Li2Pd13 in P-1 / r2SCAN meta-GGA / net magnetic moment μ: 0.3 Bohr magnetons per atom
Zr2TiC3 in P-3m1 / DFT (PBEsol) / net magnetic moment μ: 0.0 Bohr magnetons per atom
tiemannite (mercury selenide) / r2SCAN+rVV10 / net magnetic moment μ: 0.0 Bohr magnetons per atom
Sr3Pt2Ga in Pnma / r2SCAN meta-GGA / net magnetic moment μ: 0.0 Bohr magnetons per atom
La2BeGa2O7 in P-421m / HSE06 hybrid DFT / net magnetic moment μ: 0.0 Bohr magnetons per atom
CuAu-I-type MnIr / r2SCAN meta-GGA / net magnetic moment μ: 0.0 Bohr magnetons per atom
CaVSi2O6 in C2/c / r2SCAN+U / net magnetic moment μ: 0.0 Bohr magnetons per atom
NdRuGe in P4/nmm / r2SCAN meta-GGA (remark: 4f moments left out) / net magnetic moment μ: 0.0 Bohr magnetons per atom
Sr3BiN in P63/mmc / r2SCAN meta-GGA / net magnetic moment μ: 0.0 Bohr magnetons per atom
Sr4(CN2)N2 in Pnma / r2SCAN meta-GGA / net magnetic moment μ: 0.0 Bohr magnetons per atom
Be8Cd8Si16As31P in P1 / r2SCANh / net magnetic moment μ: 0.0 Bohr magnetons per atom
NaPd2 in Fd-3m / r2SCAN meta-GGA / net magnetic moment μ: 0.0 Bohr magnetons per atom
Y7In3N2 in Cmmm / r2SCAN+rVV10 / net magnetic moment μ: 0.0 Bohr magnetons per atom
PuNi2Ga in P63/mmc / r2SCAN meta-GGA / net magnetic moment μ: 0.0 Bohr magnetons per atom
monoclinic barium iridate in C2/m / r2SCAN meta-GGA (remark: the magnetic order is undecided) / net magnetic moment μ: 0.0 Bohr magnetons per atom [measured: net moment 0.006 μB/atom (a weak ferromagnet's, saturated only at 20 T, at 5 K)]
Mn31CrN32 in I4/mmm / r2SCAN meta-GGA / net magnetic moment μ: 0.0 Bohr magnetons per atom